- fluorite magnesium fluoride in No. 225: HSE06@PBE calculated band gap 8.31 eV; vs measured: MgF2 (P42/mnm): optical gap = 11.8 eV (single crystal, approximate one-photon absorption edge)
- 1T-HfSe2 in P-3m1, sheet, 1 layer: rev-vdW-DF2 calculated band gap 0.62 eV; vs measured: bulk HfSe2 (1T octahedral layered, P-3m1): band gap = 1.13 eV
- Hf2ZrSe6 in P-31m, sheet, 4 layers: PBE+D3(BJ) calculated band gap 0.28 eV
- Co6 Cu1 in No. 166, (11-20)-oriented surface, d_slab = 3.7 Å: GGA-PBEsol calculated band gap 0.00 eV
- As2 Ga4 P1 Sb1 in No. 25: HSE calculated band gap 1.17 eV
- WC-type niobium mononitride, (11-20)-oriented surface, d_slab = 13.2 Å: LDA calculated band gap 0.00 eV; vs measured: bulk NbN (δ, cubic, Fm-3m): band gap = 0 eV (a metal, no gap)
- Mo1 S1 Se3 W1, isolated sheet: GGA-PBEsol calculated band gap 1.64 eV
- Al1 Mo1 W1 in No. 107, (100)-oriented surface, d_slab = 6.5 Å: optB88-vdW calculated band gap 0.00 eV
- diamond cubic Si in Fd-3m, (111) surface, 12.6 Å film, hydrogen-capped: RPBE calculated band gap 1.13 eV; vs measured: bulk Si (crystalline, Fd-3m): band gap = 1.1 eV
- F4 Ge1 Sn1 in No. 20: GGA-PBEsol calculated band gap 3.44 eV
- carobbiite (potassium fluoride), (110)-oriented surface, d_slab = 3.8 Å: GGA-PBEsol calculated band gap 4.95 eV; vs measured: bulk KF (rock-salt, Fm-3m): band gap = 11.0 eV (approximate)
- LiBO2 in I-42d, (110) surface, 6.0 Å film: GGA-PBE calculated band gap 5.35 eV; vs measured: bulk LiBO2 (P21/c): optical gap = 7.56 eV (vacuum-UV transmission cutoff)
- alpha-germanium monoselenide, isolated sheet, thickness of 4 layers: HSE06@PBE calculated band gap 1.40 eV; vs measured: GeSe (Pnma): band gap = 1.26 eV (nanostructure, 4 layers, diffuse reflectance)
- rhodium sesquisulfide (Rh2S3), (0001) surface slab, approx. thickness 8 Å, Ir instead of the outermost Rh: HSE06@PBE calculated band gap 0.54 eV
- Bi2 S1 Sb2 Se3 Te2 in No. 6: HSE06+D3(BJ) calculated band gap 0.89 eV
- Ga2 N5 Sc3 in No. 12, (100)-oriented surface, d_slab = 4.5 Å: GGA-PBEsol calculated band gap 0.00 eV
- ZrSSe in P3m1: HSE06@PBE calculated band gap 1.27 eV; vs measured: ZrSSe (alloy, P-3m1): band gap = 1.32 eV (optical absorption)
- GaAlNP in R3m, (11-20) surface, 7.1 Å film: LDA calculated band gap 0.99 eV
- Co1 P1 Re1 in No. 62: LDA calculated band gap 0.00 eV
- Ba1 O6 Pb2 Sr1 in No. 44: HSE06@PBE calculated band gap 0.79 eV
- Ga2AsCl in Pmn21: GGA-PBEsol calculated band gap 0.00 eV
- BiSbTe3 in C2/m, sheet, 2 layers: HSE calculated band gap 0.74 eV
- Nb1 O5 V1 in No. 8, (010)-oriented surface, d_slab = 3.7 Å: HSE calculated band gap 3.67 eV
- As1 In2 P1 in No. 160, (11-20)-oriented surface, d_slab = 8.6 Å: LDA calculated band gap 0.96 eV
- Cd2 Mg1 O3 in No. 156, (11-20)-oriented surface, d_slab = 7.0 Å: r²SCAN calculated band gap 1.46 eV
- Ga1 In3 Se2 Te2 in No. 5, (100)-oriented surface, d_slab = 4.1 Å: HSE (remark: doubtful: the cells may differ in a second way, such as a distortion that only some of them made, so their differences needn't come from the stated change) calculated band gap 2.08 eV
- wurtzite indium(III) antimonide in No. 186, (11-20)-oriented surface, d_slab = 9.2 Å: rev-vdW-DF2 calculated band gap 0.92 eV; vs measured: bulk InSb (sphalerite, F-43m): band gap = 0.18 eV (at Γ)
- I2 S1 Sb2 Se1 in No. 26: LDA calculated band gap 1.20 eV
- SnGe2S5O in P1: HSE06@PBE calculated band gap 2.62 eV
- Ni3 Pt1, (111) surface slab, approx. thickness 8 Å, Mn instead of the outermost Pt: GGA-PBEsol calculated band gap 0.00 eV
- NbSe2 in P63/mmc, sheet, 2 layers: r²SCAN+D3(BJ)-ATM calculated band gap 0.00 eV; vs measured: bulk NbSe2 (2H, P63/mmc): band gap = 0 eV (a metal, no gap)
- silicon dioxide (SiO2) in No. 141, (100)-oriented surface, d_slab = 5.3 Å: PBE0@PBE calculated band gap 6.61 eV; vs measured: bulk SiO2 (α-quartz, P3121): band gap = 8.9 eV